Simulation summary

PET-OMAD-S (machine-learned potential) gives In3Na3SeS5 in P31m, no. 157 (at 1.5 gigapascals) an average volume per atom of 20.8 Å3/atom.
r²SCAN+SOC predicts that In2Ga2Sb3As in P4mm has an average volume per atom of 25.5 Å3/atom.
Stillinger-Weber (force field) predicts that ZnCdSSe in R3m, no. 160 (-4.5% strain applied along the [0001] axis) has an average volume per atom of 23.1 Å3/atom.
rVV10 predicts that Sn3STe3Se2 in P1, no. 1 has an average volume per atom of 29.1 Å3/atom.
r2SCAN predicts that hafnium(IV) fluoride in Fdd2, no. 43 has an average volume per atom of 14.4 Å3/atom. As measured, HfF4 (C2/c) has a volume of 11.89 Å³/atom (diffraction).
optB88-vdW gives niobium monosulfide in P-6m2, no. 187 an average volume per atom of 15.9 Å3/atom. In the lab, it shows a volume of 15.55 Å³/atom (diffraction).
LDA predicts that Ti3S2Se4 in P3m1, no. 156 has an average volume per atom of 19.0 Å3/atom.
r2SCAN predicts that calcium indate in Fd-3m, no. 227 (biaxially strained by -3.6% in the (001) plane) has an average volume per atom of 13.9 Å3/atom.
HSE06 predicts that Mg2K2Si2O7 in P-31m, no. 162 (at 3 gigapascals) has an average volume per atom of 11.1 Å3/atom.
PET-MAD-S 1.6 (machine-learned potential) gives YLa2Mg in I-4m2, no. 119 an average volume per atom of 31.9 Å3/atom.
r2SCAN predicts that YAg2In4 in P4/mmm has an average volume per atom of 23.2 Å3/atom.
PET-OMat-S (machine-learned potential) predicts that MgZn2Rh4Ti in P4/mmm, no. 123 has an average volume per atom of 14.3 Å3/atom.
rev-vdW-DF2 predicts that PtLa2Se in R-3m, no. 166 has an average volume per atom of 28.7 Å3/atom.
r²SCAN+D3(BJ)-ATM predicts that Ru4ZrMg in F-43m, no. 216 (biaxially strained by +1% in the (001) plane) has an average volume per atom of 16.0 Å3/atom.
SevenNet-l3i5 (machine-learned potential) gives Cs2N3I in P4/mbm an average volume per atom of 31.7 Å3/atom.
TM gives MnNb2Ti in Immm, no. 71 an average volume per atom of 15.6 Å3/atom.